| formula | symmetry | case | method | result | expt. |
|---|---|---|---|---|---|
| MgLaCuAu | R3m | - | DFT (PBEsol) | lowest zone-center optical phonon frequency (negative if imaginary) 92.69 cm^-1; phonon contribution to the basal-plane electrical resistivity at 300 K 18.80 uOhm cm; c-axis ρ_e-ph at 300 K 49.93 uOhm cm; dimensionless electron–phonon coupling λ_el-ph 0.469; conduction-electron mean free path at 300 K 5.371 nm | - |
| Sr2CuInO3S | P4/nmm | +1.6% biaxial strain in the (001) plane, other dimensions held | hybrid DFT (HSE06) | lowest zone-center optical phonon frequency (negative if imaginary) -68.90 cm^-1 | - |
| InB3P4 | P-4m2 | - | MACE-MPA-0 (machine-learned potential) | lowest zone-center optical phonon frequency (negative if imaginary) 74.24 cm^-1 | - |
| Cs₂AsF₅ | I4mm | - | DFT (PBEsol) | lowest zone-center optical phonon frequency (negative if imaginary) 47.66 cm^-1; ⟨ε_∞⟩ 2.269; isotropically averaged refractive index n(λ → ∞) 1.506; signed birefringence (n_ε − n_ω) -0.034 | - |
| GaS | Pnnm | +1% uniaxial strain along [100] | DFT (PBEsol) | lowest zone-center optical phonon frequency (negative if imaginary) 62.52 cm^-1; ⟨ε_∞⟩ 7.333; isotropically averaged refractive index n(λ → ∞) 2.708 | GaS (P63/mmc): electronic permittivity = 7.2 (in the basal plane, at 295 K, by far-infrared transmission, on a single crystal); unstrained GaS (P63/mmc): refractive index = 2.715 (at 633 nm) |
| ordered MgS₀.₂₅Se₀.₂₅Te₀.₅ | P3m1 | - | DFT (PBEsol) | lowest zone-center optical phonon frequency (negative if imaginary) 28.66 cm^-1 | - |
| Ba₂La₄SO₇ | R3m | ε_biax = +4.5% in the (0001) plane | DFT (PBEsol) | lowest zone-center optical phonon frequency (negative if imaginary) 53.34 cm^-1 | - |
| Ti3Mo2 | R-3m | +2% biaxial strain in the (0001) plane | HISS | lowest zone-center optical phonon frequency (negative if imaginary) 108.8 cm^-1 | - |
| TaVPd₂ | P4mm | - | hybrid DFT (HSE06) | lowest zone-center optical phonon frequency (negative if imaginary) 128.9 cm^-1 | - |
| Ruddlesden–Popper Sr₃Ti₂O₇ | - | - | DFT (r2SCAN) | lowest zone-center optical phonon frequency (negative if imaginary) 85.77 cm^-1; ⟨ε_∞⟩ 4.904; isotropically averaged refractive index n(λ → ∞) 2.214; signed birefringence (n_ε − n_ω) -0.044 | electronic permittivity = 4.7 (powder, infrared reflectivity fit) |
| AuMgBi | R-3m | - | DFT (r2SCAN) | lowest zone-center optical phonon frequency (negative if imaginary) 34.36 cm^-1 | - |
| KBiHf₂O₆ | P4mm | - | DFT (PBEsol) | lowest zone-center optical phonon frequency (negative if imaginary) -61.49 cm^-1 | - |